Calculated properties

At the PBE level, PbTaO3 in Pm-3m, cubic (at 20 GPa) shows a mean atomic volume of 12.5 Å^3/atom.

In the lab, Tl2SnCl6 (Fm-3m) shows a volume of 27.53 Å³/atom (diffraction). At the PBEsol level, Tl2SnCl6 in Fm-3m, cubic shows a mean atomic volume of 26.7 Å^3/atom.

When GaP (F-43m) is measured, the volume is 20.24 Å³/atom (diffraction). At the PBEsol level, GaP in Pa-3, cubic shows a mean atomic volume of 18.7 Å^3/atom.

At the PBE level, BaMgTi2O6 in R3m, rhombohedral shows a mean atomic volume of 12.9 Å^3/atom.

According to PBEsol, ZrTaC2 in R-3m, rhombohedral (ε_[0001] = -1%, uniaxial) has a mean atomic volume of 11.7 Å^3/atom.

At the MACE-MPA-0 (machine-learned potential) level, ordered W0.5Mo0.5O3 in P2_1/m, monoclinic (ε_[001] = +3%, uniaxial) shows a mean atomic volume of 14.8 Å^3/atom.

At the PET-OMat-S (machine-learned potential) level, CoPdSi2 in P2_1, monoclinic (under biaxial strain of -3% in the (001) plane) shows a mean atomic volume of 12.5 Å^3/atom.

According to Stillinger-Weber (force field), ordered ZnSe0.4Te0.6 in R3m, rhombohedral (under biaxial strain of +2% in the (10-10) plane) has a mean atomic volume of 26.7 Å^3/atom.

According to PBE+U, Cs3RbFe2O5 in C2/c, monoclinic has a mean atomic volume of 23.1 Å^3/atom.

At the PET-OMAD-S (machine-learned potential) level, Ti3Nb2N5 in R-3m, rhombohedral (under biaxial strain of +1.6% in the (10-10) plane) shows a mean atomic volume of 10.0 Å^3/atom.

According to MACE-MPA-0 (machine-learned potential), Ga2AlAs3 in P6_3mc, hexagonal has a mean atomic volume of 23.6 Å^3/atom.

According to PBE, ordered In0.5Ga0.5As0.5Sb0.5 in P3m1, trigonal (under biaxial strain of -2.4% in the (0001) plane) has a mean atomic volume of 29.0 Å^3/atom.

At the r2SCAN+rVV10 level, ZrMoS4 in P-6m2, hexagonal shows a mean atomic volume of 20.2 Å^3/atom.

At the MACE-MPA-0 (machine-learned potential) level, Ga2AlBAs4 in Pm, monoclinic (ε_[100] = +1.5%, uniaxial) shows a mean atomic volume of 21.1 Å^3/atom.

When unstrained MoFe2B4 (Immm) is measured, the volume is 8.47 Å³/atom (diffraction). According to PET-OMat-S (machine-learned potential), MoFe2B4 in Immm (-0.5% uniaxial strain along [010]) has a mean atomic volume of 8.3 Å^3/atom.

In the lab, Sc3BPb (Pm-3m) shows a volume of 19.75 Å³/atom (diffraction). According to PBE, Sc3BPb in Pm-3m has a mean atomic volume of 20.6 Å^3/atom.

At the r²SCAN level, TiAl in P-6m2 (+3% biaxial strain in the (0001) plane) shows a mean atomic volume of 17.2 Å^3/atom.

At the MACE-MPA-0+D3(BJ) (machine-learned potential) level, ordered MoSe0.25S1.75 in Cm, monoclinic (under biaxial strain of +1.5% in the (001) plane) shows a mean atomic volume of 18.4 Å^3/atom.

Experimentally, Ag (Fm-3m) has a volume of 17.06 Å³/atom (diffraction). According to LDA, Ag in Fm-3m, cubic has a mean atomic volume of 16.0 Å^3/atom.

At the MACE-MPA-0 (machine-learned potential) level, TaNb3 in Fm-3m shows a mean atomic volume of 18.3 Å^3/atom.

According to PBE, ZrTi5N6 in C2/m has a mean atomic volume of 10.0 Å^3/atom.

At the rigid-ion Morse (force field) level, ordered ZnSn0.5Ge0.5O3 in R3, rhombohedral shows a mean atomic volume of 10.2 Å^3/atom.

In the lab, AlTaO4 (C2/m) shows a volume of 11.73 Å³/atom (diffraction). According to optB88-vdW, AlTaO4 in Cmmm, orthorhombic has a mean atomic volume of 10.6 Å^3/atom.

According to PET-OMat-S (machine-learned potential), B4Ge in R-3m, rhombohedral has a mean atomic volume of 9.6 Å^3/atom.